{"formula": "quartz (SiO2)", "sg": "P3121, #152", "case": "(0001) face, 12.7 Å film", "xc": "DFT-PBEsol", "theoretical lowest direct band-gap energy E_dir [eV]": 3.851, "experiment": "bulk SiO2 (P42/mnm): optical gap = 8.75 eV (single crystal, 290 K, optical absorption threshold)"}
{"formula": "CoNiSi4", "sg": "P4/nmm, #129", "xc": "DFT-r2SCAN", "remark": "doubtful: it includes the strain energy of another functional's geometry", "E_form [eV per atom]": -0.4}
{"formula": "WAl5", "sg": "P6322, #182", "case": "(10-10) face, 4.2 Å film", "xc": "revPBE", "remark": "doubtful: it includes the strain energy of another functional's geometry", "γ_surf [J m⁻²]": 2.0}
{"formula": "Cs2AgAuI3Cl3", "sg": "Fmm2", "xc": "DFT-PBE", "E_form [eV per atom]": -1.0}
{"formula": "hcp Rh", "case": "(0001) face, 11.0 Å film", "xc": "DFT (LDA)", "vacuum work function [eV]": 5.6, "experiment": "Rh (fcc, Fm-3m): work function = 4.98 eV (298 K)"}
{"formula": "WN", "sg": "P63mc, #186", "case": "(10-10) face, 5.0 Å film", "xc": "PW91", "vacuum work function [eV]": 4.9, "experiment": "WN (phase not stated): work function = 5 eV (capacitor top electrode material)"}
{"formula": "zinc-blende NbN", "case": "(110) face, 6.7 Å film", "xc": "DFT-PBE", "vacuum work function [eV]": 4.2, "experiment": "NbN (phase not stated): work function = 3.92 eV"}
{"formula": "Nb3W3C5", "sg": "Cm", "xc": "vdW-DF-cx", "N(E) within ~0.4 eV of E_F [states/eV per atom]": 0.411}
{"formula": "NbWS2Se2", "sg": "Cm", "case": "sheet, 1 layer", "xc": "rev-vdW-DF2", "N(E) within ~0.2 eV of E_F [states/eV per atom]": 0.555}
{"formula": "La2YH6F3", "sg": "R-3m, #166", "xc": "DFT-r2SCAN", "remark": "doubtful", "harmonic average of the effective mass of holes over crystal directions [m0]": 0.312}
{"formula": "ZrTiN2Cl2", "sg": "P2/m, #10", "case": "two-dimensional crystal, 1 layer", "xc": "DFT (LDA)", "theoretical lowest direct band-gap energy E_dir [eV]": 1.553}
{"formula": "CoNiAl2", "sg": "P4/mmm", "xc": "DFT-PBE", "magnetic moment per atom [Bohr magnetons per atom]": 0.1}
{"formula": "CdHgZnS3", "sg": "Cm, #8", "xc": "DFT-PBEsol", "theoretical widest gap in the density of states around E_F [eV]": 0.642, "theoretical E_gap (HOMO-LUMO) [eV]": 0.642}
{"formula": "Ge2Si", "sg": "P3m1, #156", "xc": "DFT-PBEsol", "lattice constant a [Å]": 3.959, "c-axis length [Å]": 19.38}
{"formula": "ZrCoH3", "sg": "Cmcm, #63", "case": "(010) face, 10.3 Å film", "xc": "DFT-PBEsol", "γ_surf [J m⁻²]": 2.6}
{"formula": "WSTe", "case": "neutral V_S center in a sheet, 36-atom cell", "xc": "DFT-r2SCAN", "remark": "doubtful", "ionization energy [eV]": 4.2}
{"formula": "ZrBeSi", "sg": "P63/mmc, #194", "case": "(11-20) face, 5.6 Å film", "xc": "revTPSS", "remark": "doubtful: it includes the strain energy of another functional's geometry", "γ_surf [J m⁻²]": 2.5}
{"formula": "ordered Hf0.5Ti0.5O2", "sg": "P21/m, #11", "case": "(010) face, 7.3 Å film", "xc": "MACE-MPA-0 (machine-learned potential)", "remark": "doubtful: the cells may differ in a second way, such as a distortion that only some of them made, so their differences needn't come from the stated change", "γ_surf [J m⁻²]": 0.5}
{"formula": "CdZnSSe", "sg": "P3m1, #156", "case": "(11-20) face, 6.1 Å film", "xc": "DFT (LDA)", "electron affinity (EA) [eV]": 4.2}
{"formula": "Cd2SnO4", "case": "(010) film, about 10 Å thick, with Ge for the outermost Cd", "xc": "DFT-PBEsol", "electron affinity (EA) [eV]": 4.6}
{"formula": "zinc-blende AlAs", "sg": "F-43m", "case": "(110) surface, 4.1 Å film", "xc": "LAK", "theoretical lowest direct band-gap energy E_dir [eV]": 2.715, "experiment": "bulk AlAs (F-43m): smallest direct gap = 3.13 eV"}
{"formula": "Te", "sg": "P3121, #152", "case": "I_Te center, 1 in 27", "xc": "r2SCAN+D3(BJ)", "remark": "doubtful: it includes the strain energy of another functional's geometry", "energy of substitution [eV]": 0.0}
{"formula": "RuNiSi2", "sg": "P4/mmm, #123", "case": "Ir_Ru center, 1 in 8", "xc": "revTPSS", "N(E) within ~0.4 eV of E_F [states/eV per atom]": 0.366}
{"formula": "LuGaO3", "sg": "P3m1", "case": "Zr substituting for Lu, under -3.6% of biaxial strain in the (0001) plane (on the ordered crystal's own axes), 25% Zr", "xc": "DFT-PBEsol", "lattice constant a [Å]": 3.184, "c-axis length [Å]": 7.207, "average distance from the dopant site to its 6 nearest neighbors [Å]": 2.101, "volume change per atom [%]": 6.729}
{"formula": "cubic GaAs", "xc": "PET-OMat-S (machine-learned potential)", "isotropic shear modulus μ (Hill approximation) [GPa]": 38.19, "Hill Young's modulus E_H [GPa]": 94.25, "C11 [GPa]": 95.06, "C12 [GPa]": 41.03, "C44 [GPa]": 48.16, "Voigt-Reuss-Hill Poisson ratio ν_VRH": 0.234, "experiment": "shear modulus = 48.8 GPa (zincblende, isotropic polycrystal average), Young's modulus = 116 GPa, C11 = 118.8 GPa (single crystal, 298 K, adiabatic), C12 = 53.7 GPa (cubic, single crystal), C44 = 59.44 GPa (single crystal, 300 K), Poisson's ratio = 0.24"}
{"formula": "InTe", "sg": "P63/mmc", "case": "P substituting for Te, 1 in 16", "xc": "r2SCAN+D3(BJ)", "remark": "doubtful", "energy of substitution [eV]": 1.2}
{"formula": "rhombohedral GaF3", "case": "Hg_Ga center, 1 in 8", "xc": "DFT-HSE06", "theoretical widest gap in the density of states around E_F [eV]": 5.053, "theoretical E_gap (HOMO-LUMO) [eV]": 0.000, "total magnetization of the cell [Bohr magnetons]": 1, "largest local magnetic moment (spin contribution) [Bohr magnetons]": 0.327, "experiment": "undoped GaF3 (R-3c): band gap = 9.8 eV"}
{"formula": "PtNiSi2", "sg": "Pmn21, #31", "case": "neutral V_Ni center, 32-atom cell", "xc": "DFT-r2SCAN", "N(E) within ~0.4 eV of E_F [states/eV per atom]": 0.285}
{"formula": "Sr4Sb4BiP3", "sg": "I4mm, #107", "xc": "DFT-PBEsol", "theoretical electronic band gap [eV]": 0.0}
{"formula": "MoSeTe", "sg": "P-6m2, #187", "case": "neutral Mo_i center, 24-atom cell", "xc": "rVV10", "largest host-atom relaxation distance [Å]": 1.130}
{"formula": "TaWSe4", "sg": "C2/m", "case": "sheet, 3 layers", "xc": "PBE+D3(BJ)", "N(E) within ~0.2 eV of E_F [states/eV per atom]": 0.535}
{"formula": "ScTiAl2O6", "sg": "R3, #146", "xc": "DFT-PBEsol", "volume [Å3/atom]": 10}